According to r2SCAN, the Re$_\text{Mn}$ defect in Y$_{3}$Mn$_{2}$Ni$_{7}$ in C2/m (1 of 6 replaced) has a density of states within about 0.4 eV of the Fermi energy of 0.729 states/eV per atom, a spin polarization near E$_{F}$ of -20.10 %, a total magnetization of the cell of 22.32 Bohr magnetons and a highest spin magnetic moment among all atomic sites of 3.643 Bohr magnetons.

At the SevenNet-0 (machine-learned potential) level, YZnAsO in R$\bar{3}$m shows a softest optical mode frequency at q = 0 (negative if unstable) of 60.11 cm⁻¹.

According to r2SCAN, Se substituting for Te (next to 2 Re and 1 Sn) in Re3SnS4Te4 in R3m (1 in 16) has a cell length a of 7.059 angstrom, a c lattice constant of 20.62 angstrom, a mean distance between the dopant and its 3 nearest neighbours of 2.670 angstrom and a ΔV/V (per-atom volumes) of -0.970 %.

At the r2SCAN level, the (001) facet of NbPtAu in Cmcm (11.6 Å thick) shows a density of states within about 0.2 eV of the Fermi energy of 0.828 states/eV per atom.

According to r2SCAN+rVV10, the Ni$_\text{Pd}$ defect in PdCu$_{4}$ in C2/m (1 of 6 replaced) has a density of states within about 0.4 eV of the Fermi energy of 0.331 states/eV per atom.

At the MS0 level, the Br$_\text{Te}$ defect in kotulskite (PdTe) in P6$_{3}$/mmc (1 of 24 replaced) (remark: doubtful) shows a density of states within about 0.4 eV of the Fermi energy of 0.436 states/eV per atom.

At the r2SCAN level, MgPd$_{2}$Zn$_{5}$ in C2/m shows a cell parameter along the b axis of 8.456 angstrom, a c lattice constant of 2.847 angstrom, a theoretical density of 7.823 g/cc, an average distance from each atom to its closest neighbor of 2.602 angstrom and a mean Pd–neighbor distance (11 nearest neighbors) of 2.696 angstrom.

At the SOGGA level, In2GaAl3P6 in C2 shows a calculated widest band gap in the vicinity of the Fermi level of 1.410 eV and a calculated ε(lowest unoccupied) − ε(highest occupied) of 1.410 eV.

At the HISS+SOC level, a film with its surfaces parallel to the (101) planes of SrNi$_{2}$Ga$_{2}$ (slab thickness of about 12 Å, indexed in the ordered cell, Ga atoms nearest the surface replaced with In) (remark: doubtful) shows a density of states within about 0.2 eV of the Fermi energy of 0.363 states/eV per atom.

According to SevenNet-l3i5 (machine-learned potential), cubic ZrN has an enthalpy of formation of -1.72 eV atom⁻¹. Experimentally, it has a formation enthalpy of -1.906 eV/atom (powder, combustion calorimetry).

At the PBEsol level, the (110) facet of Ru$_{2}$CoNi$_{2}$Al$_{5}$ in P4mm (8.3 Å thick) shows a density of states within about 0.2 eV of the Fermi energy of 0.579 states/eV per atom.

According to r2SCAN, a neutral C interstitial in Ta3MoC2 in P3m1 (24-atom cell) has a density of states within about 0.4 eV of the Fermi energy of 0.341 states/eV per atom.

According to SOGGA, Pb$_{2}$SeTe in R3m has a cell volume per atom of 30.9 A^3/atom.

According to r2SCAN, EuHfS$_{3}$ in Pnma has a cell volume per atom of 22.6 A^3/atom.

At the r2SCAN level, the (001) facet of TiMoSi$_{4}$ in C2/m (21.2 Å thick) shows a surface formation energy of 1.32 J/m^2.

At the r2SCAN level, the (010) facet of MgLa$_{2}$Pt$_{2}$Al$_{3}$ in Cm (6.5 Å thick) shows an average distance from each atom to its closest neighbor of 2.686 angstrom, a height difference between the highest and lowest nuclei in the film of 4.504 angstrom and a shortest interatomic distance of 2.500 angstrom.